Calculated properties

[DFT (PBE)] monoclinic NiPtCd₂Al₈ in P2/m, #10: density of states within about 0.4 eV of the Fermi level = 0.307 states/eV per atom
[rev-vdW-DF2] body-centered cubic Sr: density of states within about 0.2 eV of the Fermi level = 1.736 states/eV per atom, mean Fermi velocity = 2.732 10⁵ m/s, energy relative to the fcc structure = 25.73 meV/atom
[PBE+D3(BJ)] rhombohedral Sb₂Se₂Te in R3̄m, #166, -1% isotropic strain within the (0001) plane: lowest optical phonon at the zone centre (negative if imaginary) = 58.53 cm⁻¹
[PBE+D3(BJ)] HfSnSSe3 in P3m1 (remark: doubtful: the gap is so narrow that the bands may be inverted): hole mass (harmonic mean over directions) = 0.268 m_e
[DFT-LDA] monoclinic CoGe in C2/m: volume = 13 Å³/atom
[DFT (PBEsol)] monoclinic BiSbSeTe₂ in Cm, #8: volume = 31 Å³/atom
[DFT (PBE)] trigonal NbCrN₂ in P3m1, #156, keeping the NbVN₂ lattice: theoretical band gap = 0.0 eV
[DFT (PBEsol)] Y2TaNbO8 in C2, +2.4% biaxial strain in the (010) plane (remark: doubtful): hole mass (harmonic mean over directions) = 1.737 m_e, energy relative to the unstrained cell = 14.23 meV/atom
[MACE-MPA-0 (machine-learned potential)] tetragonal CoPd₂Ni in P4/mmm, #123: energy of formation = 0.1 eV/atom
[PBE+D3(BJ)] monoclinic CaCdBr₄ in P2/m, #10, +3% uniaxial strain parallel to [001]: volume = 31 Å³/atom
[DFT (PBE)] orthorhombic LaScO3 in Pnma: theoretical band gap = 4.1 eV; vs expt.: band gap = 6.0 eV (onset of optical conductivity)
[MACE-MPA-0+D3(BJ) (machine-learned potential)] Sc2InAlO6 in R3: bulk modulus = 181 GPa
[DFT-LDA] ScGaAlInO6 in R3, +1.5% uniaxial strain along [0001], other dimensions held (remark: without LO-TO splitting): top optical phonon = 672 cm-1
[DFT (PBEsol)] rock-salt TiN in Fm3̄m, #225, +1% uniaxial strain parallel to [110]: lowest optical phonon at the zone centre (negative if imaginary) = 523.1 cm⁻¹
[DFT (r2SCAN)] tetragonal MnCo₆Pt in P4/mmm, #123: net moment = 1.8 μB/atom
[DFT (r2SCAN)] trigonal Pt₂Al₃ in P3̄m1, #164, under 10 GPa pressure: volume = 15 Å³/atom